Compound & Space group & Case & experiment & Functional & Remark & Result \\
\hline
ordered Zr$_{0.5}$Ti$_{0.5}$N & #12 & - & - & r2SCAN & - & mean density of states in a window of roughly ±0.2 eV centred on E$_{F}$ 0.399 states/eV per atom \\
Al$_{2}$Ga$_{2}$GeO$_{8}$ & #12 & - & - & MACE-MPA-0 (machine-learned potential) & - & incompressibility 161 GPa \\
zirconium germanate & #119 & under 6 GPa & - & r²SCAN+rVV10 & - & theoretical smallest direct gap 4.237 eV \\
ordered KAgSi$_{0.5}$Ge$_{0.5}$O$_{3}$ & #5 & - & - & HSE06 & - & theoretical E$_{gap}$ 2.7 eV \\
yttrium oxytelluride & #139 & biaxially strained by +2% in the (001) plane & - & PBEsol & - & hole effective mass m$_{h}$* harmonically averaged over directions 0.429 m_0; energy relative to the unstrained structure 9.193 meV atom⁻¹; average of the two in-plane principal stresses (tension taken as positive) 3.931 GPa \\
Fe$_{6}$Ru & #12 & [010] axis strained by +3%, remaining dimensions unchanged & - & PBEsol & - & net magnetic moment μ 2.1 μB/atom \\
ZrHfSe2Te2 & - & sheet & - & WC & - & theoretical E$_{gap}$ 0.0 eV \\
ordered Cd$_{0.5}$Hg$_{0.5}$S$_{0.75}$Te$_{0.25}$ & #156 & - & - & r²SCAN+D3(BJ) & doubtful: it includes the strain energy of another functional's geometry & E$_{f}$ -0.4 eV per atom \\
selenium & #12 & under 1.5 GPa & - & PBE+D2 & doubtful: it includes the strain energy of another functional's geometry & enthalpy relative to the P3121 phase 90.41 meV atom⁻¹ \\
Sn$_{4}$Cu$_{2}$AuAg & #156 & - & - & SevenNet-l3i5 (machine-learned potential) & - & incompressibility 68 GPa \\
AgCoNiAl3 & P3m1 & - & - & PBE & - & E$_{f}$ -0.3 eV per atom \\
Re4Se5Te3 & P3m1 & - & - & PBE+D3(BJ) & - & net magnetic moment μ 0.1 μB/atom \\
Pb$_{2}$NCl & #166 & - & - & r2SCAN & - & mean density of states in a window of roughly ±0.2 eV centred on E$_{F}$ 0.089 states/eV per atom \\
barium aluminum tantalate & #225 & - & - & GW (G₀W₀@PBE) & - & theoretical E$_{gap}$ 5.2 eV \\
Cu$_{2}$MnSr$_{2}$O$_{5}$ & #65 & - & - & r2SCAN & - & net magnetic moment μ 0.0 μB/atom \\
OsCaO$_{2}$Se & #123 & - & - & SevenNet-0 (machine-learned potential) & - & average volume per atom 16 Å3/atom \\
Au4C3 & R-3m & at 5 GPa & - & PBEsol & - & relative volume variation -3.329 % \\
Co$_{5}$PtSi$_{3}$ & #38 & at the lattice parameters of PtPd$_{5}$Si$_{3}$ & - & LDA & - & mean density of states in a window of roughly ±0.2 eV centred on E$_{F}$ 1.387 states/eV per atom; spin polarization near the Fermi level -72.19 %; largest atomic spin magnetic moment 1.175 μB \\
ReSSe & - & 2D sheet, at the lattice parameters of WSSe & - & PBEsol & - & mean density of states in a window of roughly ±0.2 eV centred on E$_{F}$ 1.100 states/eV per atom \\
GdErV2O8 & I-4m2 & - & - & HSE06 & - & theoretical E$_{gap}$ 0.0 eV \\
Zn$_{2}$CdS$_{2}$Se & #44 & - & - & PBEsol & - & a 3.928 Å; lattice constant b 3.958 Å; c 16.97 Å; ρ 4.861 g/cm3; mean NN distance 2.385 Å \\
NiAl5 & C2/m & -1.5% uniaxial strain along [100] & - & EAM (force field) & - & average volume per atom 15 Å3/atom \\
GaF3 & R-3c & - & volume = 11.77 Å³/atom (293 K, diffraction) & PET-OMAD-S (machine-learned potential) & - & average volume per atom 12 Å3/atom \\
ordered Ba$_{0.5}$Sr$_{0.5}$TiO$_{3}$ & #25 & +1.6% axial strain in the [001] direction & - & LDA & doubtful & hole effective mass m$_{h}$* harmonically averaged over directions 1.207 m_0 \\